Within r2SCAN+SOC, SrCuBiSe3 (P21/m) is found to have a calculated smallest direct gap of 0.336 eV.
Al6NiCu3Pt6 (I4mm) was studied in EAM (force field) (remark: doubtful: it relaxed to a cell whose proportions differ from the given one's by over 8%), where its atomic volume equals 14.3 Å3/atom.
Antimony replacing sulfur (SbS) (site 3 of 8) in Sn3NbS8 (P3m1) (1/24 substitution) was studied in rVV10, where its DOS within ~0.4 eV of EF equals 0.337 states/eV per atom.
Selenium replacing oxygen (SeO) (site 4 of 4) in beta-TaLi3O4 (1/16 substitution) was studied in hybrid DFT (HSE06), where its calculated largest energy gap near the Fermi level equals 3.778 eV and its calculated HOMO-LUMO gap equals 3.778 eV. In experiments on undoped TaLi3O4 (C2/c), the smallest direct gap is 4.85 eV (diffuse reflectance).
Hafnium replacing scandium (HfSc) (site 2 of 2) in Sc3S4 (Cmmm) (1/12 substitution) was studied in MACE-MPA-0 (machine-learned potential), where its substitution energy E_sub equals 1.18 eV.
Within hybrid DFT (HSE06), Au2Rh2Ge2Se7S (Cm) is found to have a D_calc of 7.508 g/cm^3, an average distance from each atom to its closest neighbor of 2.455 angstrom, a lattice parameter a of 12.76 angstrom, a b of 7.527 angstrom, a c lattice constant of 7.516 angstrom and a conventional unit-cell parameter β of 125.4 degrees.
Within hybrid DFT (HSE06), the (110) surface of CaSiN2 (I-42d) (5.5 Å film) is found to have a γ_surf of 1.54 J/m².
Selenium replacing chlorine (SeCl) in AuRb4I2Cl (P2/m) (1/4 substitution) was studied in hybrid DFT (HSE06) (remark: doubtful), where its largest single-site spin moment (m_max) equals 0.859 Bohr magnetons.